Simulation summary

At the PBE0@PBE level, neutral lithium on the silicon site (LiSi) in alpha-LiSiNO (simulation box of 32 atoms) shows a computed widest gap near the Fermi level of 4.863 eV, a computed gap between filled and empty levels of 1.800 eV, a net spin moment of the cell of 3 μB and a largest spin moment on one atom of 0.374 μB.

At the GGA-PBE level, aluminum gallium nitride (AlGaN₂) (space group P3m1) shows a computed widest gap near the Fermi level of 2.842 eV and a computed gap between filled and empty levels of 2.842 eV.

According to DFT-LDA, a nitrogen-on-oxygen substitution (NO) in thorium hafnium oxide (ThHf₂O₆) (space group P3̄1m) (16.7% N doping) has a computed widest gap near the Fermi level of 3.263 eV and a computed gap between filled and empty levels of 0.247 eV.

According to r2SCAN+rVV10, Be₄TeSe₃ (space group P4̄3m) has a computed widest gap near the Fermi level of 2.436 eV and a computed gap between filled and empty levels of 2.436 eV.

According to r2SCAN+rVV10, an arsenic-on-sulfur substitution (AsS) (site 4 of 5) in Ba₄Se₃S₅ (space group P1) (site fraction 1/15) has a computed widest gap near the Fermi level of 0.770 eV and a computed gap between filled and empty levels of 0.000 eV.

At the GGA-PBEsol level, a neutral fluorine self-interstitial (Fᵢ) in perovskite KZnF₃ (simulation box of 35 atoms) shows a computed widest gap near the Fermi level of 4.405 eV and a computed gap between filled and empty levels of 0.000 eV.

According to HSE, a neutral O vacancy (site 4 of 4) in HfTiO4 (space group P21) (24-atom cell) has a computed widest gap near the Fermi level of 2.578 eV and a computed gap between filled and empty levels of 1.577 eV. Experimentally, HfTiO4 (orthorhombic, Pbcn) has an optical gap of 3.42 eV (nanostructure, nanocrystalline sputtered film, allowed indirect transition, optical transmission).

At the HSE06@PBE level, a neutral interstitial oxygen atom (Oᵢ) in potassium indium sulfide (KInS₂) (space group R3̄m) (simulation box of 28 atoms) shows a computed widest gap near the Fermi level of 2.735 eV and a computed gap between filled and empty levels of 2.735 eV.

According to PBE+D3(BJ), As substituting for S in Al4Se3S (space group P3m1) (1 in 4) (remark: doubtful: the moment doesn't fit the electron count, so bands are partly filled on this k-mesh) has a computed widest gap near the Fermi level of 0.882 eV and a computed gap between filled and empty levels of 0.000 eV.

According to GGA-PBE, a gallium-on-zinc substitution (GaZn) in cadmium zinc sulfide (Cd₃ZnS₄) (space group P3m1) (ε_biaxial = -2.4%, strain plane (0001) in the ordered-cell basis, doping level 1/4) (remark: doubtful) has a computed widest gap near the Fermi level of 0.909 eV.

According to r²SCAN, K3NaCr2O8 (space group P-3m1) has a computed widest gap near the Fermi level of 3.093 eV and a computed gap between filled and empty levels of 3.093 eV.

At the GGA-PBEsol level, C substituting for N (site 1 of 5) in Sc5Al3N8 (space group P-6m2) (12.5% C) (remark: doubtful: the moment doesn't fit the electron count, so bands are partly filled on this k-mesh) shows a computed widest gap near the Fermi level of 0.922 eV and a computed gap between filled and empty levels of 0.000 eV.

According to PW91, a neutral vacancy on the phosphorus sublattice (VP) in CuPt-ordered Ga₂PAs (simulation box of 28 atoms) has a computed widest gap near the Fermi level of 0.811 eV and a computed gap between filled and empty levels of 0.000 eV. Experimentally, undoped Ga2PAs (alloy, F-43m) has a band gap of 2.0 eV (300 K).

According to GGA-PBE, cadmium manganese sulfide (Cd₃MnS₄) (space group I4̄2m) has a computed widest gap near the Fermi level of 0.573 eV and a computed gap between filled and empty levels of 0.573 eV.

At the HSE level, rhombohedral LaAlO3 (space group R-3c) shows a computed widest gap near the Fermi level of 5.540 eV and a computed gap between filled and empty levels of 5.540 eV. When LaAlO3 (R-3c) is measured, the band gap is 5.6 eV (perovskite).

According to GGA-PBEsol, indium gallium phosphide (In₂GaP₃) (space group P3m1) has a computed widest gap near the Fermi level of 0.534 eV and a computed gap between filled and empty levels of 0.534 eV.

According to r²SCAN, barium zirconium oxide (Ba₃Zr₂O₇) (space group I4/mmm) has a computed widest gap near the Fermi level of 3.706 eV and a computed gap between filled and empty levels of 3.706 eV.

According to GGA-PBEsol, tetragonal SrC₂ has a computed widest gap near the Fermi level of 1.554 eV and a computed gap between filled and empty levels of 1.554 eV.

According to PBE+D3(BJ), a bromine-on-sulfur substitution (BrS) in MoSSe (space group P6̄m2) (site fraction 1/8) has a computed widest gap near the Fermi level of 0.360 eV and a computed gap between filled and empty levels of 0.000 eV. Experiment gives MoSSe (P3m1) an optical gap of 1.78 eV (film, 1 layer, 0 K, photoluminescence of the neutral exciton).

At the HSE03 level, neutral aluminum on the indium site (AlIn) (site 2 of 2) in indium gallium aluminum phosphide (In₂GaAlP₄) (space group R3m) (simulation box of 32 atoms) shows a computed widest gap near the Fermi level of 1.617 eV and a computed gap between filled and empty levels of 1.617 eV. In the lab, undoped Al0.25Ga0.25In0.5P (alloy, F-43m) shows a band gap of 2.25 eV (disordered alloy, at direct-indirect crossover composition).

According to r2SCAN+rVV10, CuBiSCl₂ (space group Cmcm) has a computed widest gap near the Fermi level of 0.848 eV and a computed gap between filled and empty levels of 0.848 eV. Measurements on it find a band gap of 1.44 eV (polycrystal, optical transmission).

According to r²SCAN, a neutral P vacancy in KNiPS4 (space group P42/mnm) (28-atom cell) has a computed widest gap near the Fermi level of 0.473 eV and a computed gap between filled and empty levels of 0.473 eV.

At the optB88-vdW level, a phosphorus-on-oxygen substitution (PO) (site 3 of 3) in barium strontium titanium oxide (BaSrTi₂O₆) (space group Amm2) (16.7% P doping) shows a computed widest gap near the Fermi level of 0.737 eV and a computed gap between filled and empty levels of 0.000 eV. Experimentally, Ba0.5Sr0.5TiO3 (alloy, Pm-3m) has an optical gap of 3.05 eV (film, spin-coated at 5500 rpm on Si(100), annealed 850 C, reflectance Tauc plot).

According to r2SCAN+rVV10, a tin-on-indium substitution (SnIn) in yttrium scandium indium nitride (YScInN₃) (space group Imm2) (site fraction 1/9) has a computed widest gap near the Fermi level of 1.619 eV and a computed gap between filled and empty levels of 0.000 eV.

At the HSE level, a neutral vacancy on the oxygen sublattice (VO) in spinel MgIn₂O₄ (simulation box of 28 atoms) shows a computed widest gap near the Fermi level of 1.867 eV and a computed gap between filled and empty levels of 1.867 eV.

According to r2SCAN+D3(BJ)-ATM, potassium platinum chloride (K₂PtCl₄) (space group P4/mmm) has a computed widest gap near the Fermi level of 2.124 eV and a computed gap between filled and empty levels of 2.124 eV.

At the HSE06@PBE level, MgF2 (space group P3121) shows a computed widest gap near the Fermi level of 8.686 eV and a computed gap between filled and empty levels of 8.686 eV. As measured, MgF2 (P42/mnm) has an optical gap of 11.8 eV (single crystal).

At the HSE06@PBE level, neutral tin on the silicon site (SnSi) (site 1 of 4) in SnSi₄C₅ (space group R3m) (simulation box of 40 atoms) shows a computed widest gap near the Fermi level of 1.644 eV and a computed gap between filled and empty levels of 1.644 eV.

According to GGA-PBEsol, P substituting for S (next to 3 Mg and 1 Zn) in Mg2CdZnS4 (space group Pm) (1 in 16) has a computed widest gap near the Fermi level of 1.611 eV and a computed gap between filled and empty levels of 0.000 eV.

According to r²SCAN, Na5ReO6 (space group C2/m) has a computed widest gap near the Fermi level of 2.613 eV and a computed gap between filled and empty levels of 2.613 eV.

At the HSE level, a phosphorus-on-oxygen substitution (PO) (site 2 of 3) in Te₂GeO₆ (space group P2₁/c) (site fraction 1/24) (remark: doubtful) shows a computed widest gap near the Fermi level of 2.071 eV.

At the HSE06@PBE level, orthorhombic Ba₂SiO₄ (space group Pnma) shows a computed widest gap near the Fermi level of 6.598 eV and a computed gap between filled and empty levels of 6.598 eV.